* AgAs2NiSr [I-4m2]: PBEsol cell length a 4.255 Å, unit-cell parameter c 10.57 Å, mass density 7.010 g/cc, avg. NN distance rNN 2.670 Å, minimum distance between any two atoms 2.519 Å
* BrCs3O [Pm-3m]: PBE cell length a 5.889 Å, mass density 4.022 g/cc, avg. NN distance rNN 3.188 Å, mean interatomic distance between cesium and its 2 nearest neighbouring atoms 2.944 Å
* aluminium, thin film exposing the (111) face, thickness: approx. 9 Å: r2SCAN cell length a 2.825 Å, avg. NN distance rNN 2.825 Å, separation of the outermost nuclei along the surface normal 6.979 Å
* Al4Be5Fe2 [C2/m], substitutional Zn on the Be site (site 3 of 3), 1-in-15 replacement: PBE cell length a 7.606 Å, cell length b 4.402 Å, unit-cell parameter c 7.877 Å, average distance from the dopant site to its 6 nearest neighbors 2.304 Å, ΔV/V (per-atom volumes) 1.973 %
* rutile MoO2 [P42/mnm]: LDA cell length a 4.851 Å, unit-cell parameter c 2.667 Å, mass density 6.771 g/cc, avg. NN distance rNN 1.932 Å, minimum distance between any two atoms 1.932 Å [measured: a = 4.847, c = 2.814 Å (diffraction); MoO2 (monoclinic, P21/c): density = 6.34 g/cm³]
* Pb4Se5Sn [I4/mmm]: PBE cell length a 4.372 Å, unit-cell parameter c 30.92 Å, mass density 7.542 g/cc, avg. NN distance rNN 3.068 Å, minimum distance between any two atoms 3.034 Å
* molybdenum monophosphide [P-6m2]: PBE cell length a 3.239 Å, unit-cell parameter c 3.194 Å, mass density 7.262 g/cc, avg. NN distance rNN 2.459 Å, minimum distance between any two atoms 2.459 Å [measured: a = 3.23 Å (hP2), density = 7.5 g/cm³]
* N3TaW2 [R32], substitutional Ti on the Ta site, +2% biaxial strain in the (0001) plane, 1/4 doping: PBEsol cell length a 5.082 Å, unit-cell parameter c 8.429 Å, average distance from the dopant site to its 6 nearest neighbors 2.187 Å, ΔV/V (per-atom volumes) -0.731 %
* PtPdRu2Si4 [Pm]: PBE cell length a 5.612 Å, cell length b 3.159 Å, unit-cell parameter c 6.438 Å, interaxial angle β in the conventional cell 90.11 °
* GeN8Si5 [I-4], substitutional B on the Si site (site 2 of 2), 1-in-10 replacement: PBE cell length a 6.479 Å, unit-cell parameter c 6.539 Å, average distance from the dopant site to its 4 nearest neighbors 1.612 Å, ΔV/V (per-atom volumes) -2.547 %
* Bi2Sb2Se3Te3, two-dimensional crystal: PBEsol cell length a 4.172 Å, cell length b 7.222 Å, avg. NN distance rNN 2.897 Å, separation of the outermost nuclei along the surface normal 7.382 Å, mean interatomic distance between antimony and its 6 nearest neighbouring atoms 2.968 Å
* fcc elemental silver, Pt substitutional, 1-in-27 replacement: LDA cell length a 3.997 Å, average distance from the dopant site to its 12 nearest neighbors 2.818 Å, ΔV/V (per-atom volumes) -0.439 %
* Co3Fe3O8 [R-3m]: PBEsol cell length a 5.679 Å, unit-cell parameter c 13.96 Å
* AlN2Sc [P3m1], substitutional O on the N site (site 2 of 6), 1-in-18 replacement: r2SCAN cell length a 3.297 Å, unit-cell parameter c 15.69 Å, average distance from the dopant site to its 4 nearest neighbors 2.015 Å, ΔV/V (per-atom volumes) -0.595 %
* Al2LaO6Y [R32], substitutional Ge on the Al site, 1-in-8 replacement: PBEsol cell length a 5.313 Å, unit-cell parameter c 12.92 Å, average distance from the dopant site to its 6 nearest neighbors 1.894 Å, ΔV/V (per-atom volumes) 0.627 %
* GeSi11 [Cm], substitutional Mg on the Si site (site 3 of 11), 1-in-33 replacement: PBEsol cell length a 14.42 Å, cell length b 3.850 Å, unit-cell parameter c 9.253 Å, average distance from the dopant site to its 4 nearest neighbors 2.556 Å, ΔV/V (per-atom volumes) 1.440 %
* AlC3Nb4 MAX phase: PBE cell length a 3.146 Å, unit-cell parameter c 24.29 Å [measured: a = 3.123, c = 24.109 Å (413 MAX phase)]
* B3 hafnium mononitride, substitutional C on the N site, 1-in-16 replacement: PBEsol cell length a 4.867 Å, average distance from the dopant site to its 4 nearest neighbors 2.134 Å, ΔV/V (per-atom volumes) 0.310 %
* WMoS2Te2 [P3m1], N substituting for S (next to 3 Mo), 1 in 8: rev-vdW-DF2 cell length a 3.338 Å, unit-cell parameter c 13.26 Å, average distance from the dopant site to its 3 nearest neighbors 2.001 Å, ΔV/V (per-atom volumes) -0.865 %
* Ba2HfO6Zr [P4/mmm], substitutional Sr on the Ba site, 1-in-6 replacement: r2SCAN cell length a 4.175 Å, unit-cell parameter c 8.352 Å, average distance from the dopant site to its 12 nearest neighbors 2.930 Å, ΔV/V (per-atom volumes) -0.671 %
* chalcopyrite magnesium silicon arsenide, substitutional Ga on the Si site, 1-in-8 replacement: r2SCAN cell length a 5.924 Å, unit-cell parameter c 10.73 Å, average distance from the dopant site to its 4 nearest neighbors 2.442 Å, ΔV/V (per-atom volumes) 0.748 %
* HgSeTeZn [R3m]: PBE cell length a 4.377 Å, unit-cell parameter c 21.74 Å, mass density 6.525 g/cc, avg. NN distance rNN 2.645 Å, minimum distance between any two atoms 2.615 Å
* InN2Sc [P3m1], substitutional Ti on the In site, doped with 25% titanium: PBEsol cell length a 3.694 Å, unit-cell parameter c 4.554 Å, average distance from the dopant site to its 4 nearest neighbors 2.016 Å, ΔV/V (per-atom volumes) -8.543 %
* alpha-titanium: PBE cell length a 2.933 Å, unit-cell parameter c 4.643 Å, mass density 4.596 g/cc, avg. NN distance rNN 2.873 Å, minimum distance between any two atoms 2.873 Å [measured: a = 2.95, c = 4.68 Å (hcp (α), 293 K, X-ray diffraction), density = 4.51 g/cm³ (hex)]